{"formula": "Mn6InSb", "sg": "P-6m2", "xc": "DFT-r2SCAN", "net spin moment [Bohr magnetons per atom]": 0.99}
{"formula": "TiNb3Te6", "sg": "P6322", "xc": "DFT-r2SCAN", "net spin moment [Bohr magnetons per atom]": 0.12}
{"formula": "Re9Os9B2", "sg": "P-6m2", "xc": "DFT-r2SCAN", "net spin moment [Bohr magnetons per atom]": 0.00}
{"formula": "Zn11P6S2", "sg": "I-43m", "case": "(110) surface", "xc": "r2SCAN+rVV10", "remark": "may be polar", "E_surf [J/m2]": 0.80}
{"formula": "NaV4O8", "sg": "P41", "case": "element: Na", "xc": "r2SCAN+U", "average binding energy per Na atom [eV]": 2.83, "V_avg for 100% Na extraction [V]": 2.83, "Na-induced volumetric strain with respect to the empty framework [%]": 0.7, "energy of the fully Na-extracted structure relative to competing phases [meV/atom]": 54, "largest linear strain after removal of all sodium [%]": 0.3}
{"formula": "V6Fe12Ga5Ge", "sg": "Cmmm", "xc": "DFT-r2SCAN", "bulk modulus B0 [GPa]": 156}
{"formula": "lead disulfide", "sg": "P-3m1", "xc": "r2SCAN+rVV10", "atomic volume [Å3/atom]": 24.3}
{"formula": "CrNb6O4", "sg": "P4/mmm", "xc": "DFT-PBEsol", "atomic volume [Å3/atom]": 13.0}
{"formula": "CoSi2P3", "sg": "Imm2", "xc": "anisotropic Eliashberg theory in PBEsol", "superconducting critical temperature Tc (anisotropic Migdal–Eliashberg) [K]": 1.2}
{"formula": "MgScAlO4", "sg": "R3m", "xc": "DFT-r2SCAN", "bulk modulus B0 [GPa]": 180, "observed": "MgScAlO4 (rhombohedral YbFe2O4-type layered, R-3m): bulk modulus = 143 GPa (300 K, high-pressure synchrotron powder XRD)"}
{"formula": "Cu2ZnI4", "sg": "I-42m", "xc": "derived from r2SCAN and from the RPA on formation and cohesion (on r2SCAN's orbitals)", "RPA correction to the DFT formation energy [eV per atom]": -0.10}
{"formula": "Li2Cr2B4O9(OH)3", "sg": "P1", "xc": "r2SCAN+U", "ρ_calc [g cm⁻³]": 3.52, "formation energy with respect to competing phases [meV/atom]": 76}
{"formula": "Y3MoN5", "sg": "Pnma", "xc": "DFT-HSE06", "calculated smallest direct band-gap energy Eg,dir [eV]": 2.29, "ρ_calc [g cm⁻³]": 5.29}
{"formula": "CoGaB", "sg": "Cmcm", "xc": "DFT-r2SCAN", "ρ_calc [g cm⁻³]": 7.38}
{"formula": "FeCo2Pd2Pt", "sg": "Cmmm", "xc": "DFT-r2SCAN", "ρ_calc [g cm⁻³]": 11.93, "formation energy with respect to competing phases [meV/atom]": 64, "cohesive energy Ec [eV per atom]": 4.77, "Fermi-level density of states [per eV per atom]": 0.62}
{"formula": "CoAl2Se4", "sg": "Pna21", "xc": "r2SCAN+rVV10", "ρ_calc [g cm⁻³]": 4.29, "formation energy with respect to competing phases [meV/atom]": 6, "cohesive energy Ec [eV per atom]": 4.12}